formula	space group	case	method	remark	result	measured
V2O5	P-4m2, No. 115	-	r²SCAN	-	formation energy per atom -2.46 eV atom⁻¹	V2O5 (Pmmn): formation enthalpy = -373 kcal/mol (298 K)
Zr3C2N	P4/nmm	-	r²SCAN	-	calculated bandgap 0.00 eV	-
LiHoTe2	I41/amd, No. 141	-	r²SCAN	-	modulus of rigidity (G) 26 GPa; modulus of elasticity in tension 65 GPa	-
Ga4O5	C2/c	-	HSE	-	volume 14.4 Å3/atom	-
Ti4TaO2	P63/mmc, No. 194	-	r²SCAN	-	volume 13.1 Å3/atom	-
Cs2LiGaAs2	Ibam	(010) surface	r2SCAN+rVV10	-	semi-local DFT ionization potential (IP) 1.46 eV; semi-local DFT electron affinity (EA) 0.13 eV	-
GeS	P63mc	-	HSE	-	calculated direct gap E_g^dir 0.78 eV	GeS (Pnma): smallest direct gap = 1.7 eV (single crystal, 20 K, photoreflectance)
Ba2AgBiO6	Fm-3m, No. 225	-	r2SCAN+rVV10	-	bulk modulus B 125 GPa	-
Cs2K2MgIn2As4	Pban, No. 50	-	r2SCAN+rVV10	-	bulk modulus B 25 GPa	-
Co3Ge2	Pnma, No. 62	-	r²SCAN	-	bulk modulus B 163 GPa	-
Ba3VSe5	Pnma, No. 62	-	r2SCAN+rVV10	-	modulus of rigidity (G) 19 GPa; modulus of elasticity in tension 50 GPa	-
Ir3O8	R-3, No. 148	-	r²SCAN	-	density 9.98 g/cm^3; formation energy ΔE_cp relative to the most competing phases 156 meV atom⁻¹; cohesive energy 4.63 eV atom⁻¹; Fermi-level density of states 0.50 per eV per atom	-
Sr10Ca2Ga4Al10O32Te	I-4, No. 82	(3 1 0) facet	r²SCAN	-	specific surface energy 1.05 J/m^2	-
Y3Pt4	R-3, No. 148	-	MS2	-	magnetic moment 0.00 μB/atom	-
AcCuSb2	I4/mmm, No. 139	(1 1 4) facet	r2SCAN+rVV10	-	specific surface energy 0.92 J/m^2	-
BeThN2	Pnma, No. 62	-	r²SCAN	-	volume 12.8 Å3/atom	-
Zn4In3GaAs4Te4	P1, No. 1	-	r2SCAN+rVV10	-	density 5.63 g/cm^3; formation energy ΔE_cp relative to the most competing phases 39 meV atom⁻¹; cohesive energy 2.92 eV atom⁻¹	-
Y4N2Po3	C2/m	-	r²SCAN	-	bulk modulus B 34 GPa	-
CsCu3Co4Ge2O12	C2/m, No. 12	-	r2SCAN+U	-	density 5.53 g/cm^3; formation energy ΔE_cp relative to the most competing phases 6 meV atom⁻¹	-
HfNi4P4	P4/mmm, No. 123	-	r²SCAN	-	bulk modulus B 161 GPa	-
Cr8PaSn8As7O48	Cmm2, No. 35	-	r2SCAN+U	the magnetic order is undecided	magnetic moment 0.00 μB/atom	-
AcSe2	P21/c, No. 14	-	r2SCAN+rVV10	-	bulk modulus B 64 GPa	-
BeWO4	F-43m, No. 216	-	r²SCAN	-	calculated bandgap 5.22 eV	-
Al4PS2Br5	Cmc21, No. 36	-	HSE	-	calculated bandgap 4.38 eV	-
PtGe2	Fm-3m, No. 225	-	r²SCAN	-	mean energy for a set of vacant lattice sites 0.49 eV	-
orthorhombic SrSnO3	Pnma, No. 62	-	r²SCAN	-	r2SCAN high-frequency relative permittivity 3.98	-
KHf4Ta2N9	P-1, No. 2	-	r²SCAN	-	calculated bandgap 2.82 eV	-
NaSr5GeSe5	Amm2, No. 38	-	HSE	-	calculated direct gap E_g^dir 2.12 eV; calculated electronic band gap E_g with SOC included 2.06 eV	-
Ba6Mg2CrTaMo2O18	Immm	-	r2SCAN+U	-	largest site-resolved magnetic moment 2.42 μ_B; J_s 0.00 T; energy advantage of parallel spin alignment over the best alternative arrangement -7 meV per magnetic atom	-
NaLiHfN2	P3m1, No. 156	-	r²SCAN	-	density 6.48 g/cm^3; cohesive energy 4.85 eV atom⁻¹	-
CsAlTe2	I-42d, No. 122	-	HSE06+D3	-	calculated direct gap E_g^dir 3.07 eV; calculated electronic band gap E_g with SOC included 2.92 eV; density 4.69 g/cm^3; formation energy ΔE_cp relative to the most competing phases 47 meV atom⁻¹	-
GaNb4Se8	R3m, No. 160	-	r²SCAN	-	volume 22.3 Å3/atom	GaNb4Se8 (F-43m): volume = 21.76 Å³/atom (diffraction)